Simulation summary

Within r²SCAN, Pr2Rh5B4 in Fmmm is found to have a B0 of 191 GPa.

tetragonal CoSi4 in I4/mmm, no. 139 was studied in r²SCAN, where its B0 equals 155 GPa.

hexagonal Sc3Pt2In3 in P-62m, no. 189 was studied in r²SCAN, where its B0 equals 102 GPa.

triclinic NiAl15Sn8O32 in P1, no. 1 was studied in r²SCAN, where its B0 equals 63 GPa.

Within GGA-PBEsol, Al35SiAs36 in P-3m1 is found to have a B0 of 90 GPa.

cubic Sc4Ge3 in I-43d, no. 220 was studied in r2SCAN+rVV10, where its B0 equals 89 GPa.

rhombohedral Pd5Pt3 in R-3m, no. 166 was studied in r²SCAN, where its B0 equals 214 GPa.

Within r2SCAN+rVV10, SrIn2S4 in Pnma is found to have a B0 of 75 GPa.

Sr8Mn3N8 in C2/m was studied in r2SCAN+U, where its B0 equals 63 GPa.

orthorhombic Mg5Rh6Sb in Immm, no. 71 was studied in r2SCAN+rVV10, where its B0 equals 144 GPa.

rhombohedral Sc3Hf5N8 in R-3m, no. 166 was studied in r²SCAN, where its B0 equals 254 GPa.

Within r²SCAN, ErPt in Pnma is found to have a B0 of 118 GPa.

Within r2SCAN+rVV10, monoclinic Eu11Zn6Sb12 in C2/m, no. 12 is found to have a B0 of 44 GPa.

akermanite Ca2MgSi2O7 was studied in r²SCAN, where its B0 equals 97 GPa. In the lab, Ca2MgSi2O7 (P-421m) shows a bulk modulus of 99 GPa (powder, synchrotron X-ray diffraction below about 1.7 GPa).

Within r2SCAN+rVV10, monoclinic GdCl3 in C2/m, no. 12 is found to have a B0 of 12 GPa.

Within r2SCAN+rVV10, tetragonal Tl4PbTe3 in I4/mcm, no. 140 is found to have a B0 of 33 GPa.

orthorhombic HfPtZn in Cmcm, no. 63 was studied in r²SCAN, where its B0 equals 172 GPa.

triclinic Ag16Cu8MoP7Se32 in P1, no. 1 was studied in r²SCAN, where its B0 equals 41 GPa.

hexagonal ReRu3 in P6_3/mmc, no. 194 was studied in r²SCAN, where its B0 equals 356 GPa.

cubic Gd2OsAg in Fm-3m, no. 225 was studied in r²SCAN, where its B0 equals 101 GPa.

Li2CuCo2O6 in C2/m was studied in r²SCAN, where its B0 equals 120 GPa.

tetragonal Zr5Te4 in I4/m, no. 87 was studied in r²SCAN, where its B0 equals 72 GPa.

Within GGA-PBEsol, tetragonal ErTaSi in P4/nmm, no. 129 is found to have a B0 of 123 GPa.

Within r²SCAN, tetragonal BaPd2O4 in I4_1/a, no. 88 is found to have a B0 of 98 GPa.